Simulation summary

[DFT-PBEsol] ordered Ge0.625Si0.375 (space group P3m1), neutral hydrogen interstitial defect (H(i)), 32-atom supercell: largest shift of a host atom = 0.479 Å
[DFT (LDA)] hexagonal CdTe, (11-20) face, 9.2 Å thin film (remark: doubtful: it includes the strain energy of another functional's geometry): surface energy = 0.30 J/m²
[DFT-r2SCAN] Sc5Ta5Ge6 (space group Pm), neutral Ta vacancy (site 1 of 4), 32-atom cell, from the pure elements: formation energy = 1.86 eV
[HSE06@PBE] InS (space group C2/m), two-dimensional (2D) nanosheet, 1L: ionization energy = 6.22 eV
[HSE06@PBE] Pd3P2S8 (space group P-3m1): calculated band gap = 2.52 eV; vs measured: band gap = 2.0 eV (trigonal layered kagome, single crystal, optical transmittance)
[DFT-PBE] YScIn2Al2N6 (space group C2) (remark: doubtful: the cell and its end members may not have kept one structure): energy of mixing from ScInAlN3 and YInAlN3 in the Imm2 structure = 4.076 meV/atom
[DFT-PBE] WC-type VN, (11-20) face, 6.9 Å thin film: density of states within about 0.2 eV of the Fermi level = 0.702 states/eV per atom
[TPSS] Hg2ZnTe3 (space group Imm2), (1 0 0) face, 9.1 Å thin film (remark: doubtful: it includes the strain energy of another functional's geometry): surface energy = 0.11 J/m²
[DFT-PBE] YNbO4 (space group P2_1), (1 0 0) face, 15.3 Å thin film: calculated smallest direct gap = 2.638 eV; vs measured: bulk YNbO4 (C2/c): optical gap = 4.3 eV (luminescence excitation spectrum)
[CHGNet 0.3.0 (machine-learned potential)] zinc-blende InP (space group F-43m), (1 1 0) face, 8.3 Å thin film: surface energy = 0.20 J/m²; vs measured: surface energy = 0.86 J/m² ((110) face, fracture surface energy)
[DFT (LDA)] molybdenite (MoS2) (space group P6_3/mmc), neutral vacant molybdenum site (Va(Mo)), Mo-rich environment, 24 atoms per supercell (remark: doubtful: it includes the strain energy of another functional's geometry): formation energy = 7.14 eV
[DFT-PBE] ScInGa2O6 (space group R3): lattice constant a = 5.270 Å, lattice constant c = 13.99 Å, density = 5.851 g/cm³, mean distance to the nearest neighbour = 1.987 Å, mean distance from Ga to its 6 nearest neighbours = 2.053 Å
[revTPSS] ordered In0.5Al0.5P0.5As0.5 (space group R3m), zinc-for-indium substitution (Zn(In)), on 1 of 7 sublattice sites: calculated widest gap near the Fermi level = 1.396 eV, calculated gap between filled and empty levels = 0.000 eV
[DFT-PBE] Ni3Sn4 (space group C2/m), (0 0 1) face, 9.9 Å thin film: work function = 4.03 eV
[WC] Nb6C5N (space group P-31m): density of states within about 0.4 eV of the Fermi level = 0.422 states/eV per atom
[DFT-PBEsol] defect stannite ZnGa2S4, (1 0 1) face, 9.3 Å thin film: calculated band gap = 1.97 eV